First-principles data

According to DFT-LDA, Pt2CoW2Si4 [P3m1, trigonal] has a V/N of 15.3 Å³/atom.
According to DFT (PBEsol), CrSb2 (chromium diantimonide) [Pnn2, orthorhombic] has a V/N of 21.9 Å³/atom. In experiments on CrSb2 (Pnnm), the volume is 22.59 Å³/atom (diffraction).